Simulation summary

* rutile SnO2(100) slab, 12.1 Å thin film: RPBE+D3 ionization potential 7.9 eV [observed: SnO2 (P42/mnm): ionisation energy 8.6 eV]
* Hf2GeSiTe2 (space group P-4m2), neutral interstitial O, periodic cell with 24 atoms: PBE electronic density of states near the Fermi level (within about 0.4 eV) 0.195 states/eV per atom
* NaCl-type BaTe: r2SCAN mean atomic volume 44 Å³/atom [observed: volume 42.62 Å³/atom (diffraction)]
* CuGaOS(11-20) slab (space group P3m1), 5.2 Å thin film: revPBE electronic density of states near the Fermi level (within about 0.2 eV) 0.170 states/eV per atom
* GeSiN2O(001) slab (space group P21), 14.4 Å thin film: PBE calculated energy gap 2.8 eV
* CoTi, (110) film, about 12 Å thick, with Al for the outermost Ti: PBEsol electronic density of states near the Fermi level (within about 0.2 eV) 0.813 states/eV per atom, spin polarisation near the Fermi level 8.71 %, maximum atom-resolved spin moment 0.331 Bohr magnetons
* Al2PAs (space group P3m1), (11-20) surface, 4.0 Å film: PBEsol conduction band minimum below the vacuum level 3.8 eV
* CaC2-II (space group C2/c): PBEsol mean atomic volume 16 Å³/atom [observed: CaC2 (P-1): volume 16.32 Å³/atom (diffraction)]
* HfZr2CN2(010) slab (space group Imm2), 9.1 Å thin film: SevenNet-l3i5 (machine-learned potential) γ_surf 1.4 J m⁻²
* NbMoSe3Te (space group P3m1), Sc substituting for Nb, 1 in 4: r2SCAN+rVV10 length of lattice vector a 3.460 Å, c 13.30 Å, ⟨dNN⟩ (dopant site, 6-fold coordination) 2.748 Å, lattice volume change on a per-atom basis 1.466 %
* Cd2HgSeTe2 (space group P3m1): PET-OMat-S (machine-learned potential) C44 13.03 GPa, νH 0.324
* Pb2SSe(11-20) slab (space group P3m1), 10.1 Å thin film: PET-OMat-S (machine-learned potential) γ_surf 0.1 J m⁻²
* AlGaMgO4 (space group R3m), (11-20) surface, 4.7 Å film: MS2 ionization potential 6.6 eV
* P, substitutional Sb dopant in a sheet, 1/32 substitution: HSE06@PBE (remark: doubtful) conduction band minimum below the vacuum level 4.0 eV
* ZrCoBi(110) slab (space group F-43m), 8.8 Å thin film: r2SCAN conduction band minimum below the vacuum level 3.8 eV
* NiAuSn2(11-20) slab (space group P-3m1), 12.5 Å thin film: MACE-MPA-0 (machine-learned potential) γ_surf 0.8 J m⁻²
* NbW2(10-10) slab (space group P-3m1), 3.9 Å thin film: PBEsol E_vac − EF 4.5 eV
* BaSrZrO4 (space group Cmcm): PBE (remark: doubtful: it includes the strain energy of another functional's geometry) alloy formation enthalpy from the I4/mmm parent compounds Sr2ZrO4 and Ba2ZrO4 11.57 meV atom⁻¹
* InAlNSb (space group R3m): PBE (remark: doubtful) average Fermi velocity 3.972 10⁵ m/s
* Cu2Ag2In3Sn (space group Pmm2): PBE density 8.236 g/cm^3, mean nearest-neighbour (NN) spacing 2.770 Å, length of lattice vector a 3.602 Å, b-axis length 4.318 Å, c 10.45 Å, mean Cu–neighbor distance (9 nearest neighbors) 2.875 Å
* tetragonal AgInSe2(110) slab, 12.9 Å thin film: PBE ionization potential 5.6 eV
* Al4As3Sb(11-20) slab (space group R3m), 10.4 Å thin film: PET-MAD-S 1.6+D3(BJ) (machine-learned potential) γ_surf 0.9 J m⁻²
* ReRu3 (space group P63/mmc): optB88-vdW calculated energy gap 0.0 eV
* Zr2CN (space group P4/mmm): PBEsol electronic density of states near the Fermi level (within about 0.4 eV) 0.258 states/eV per atom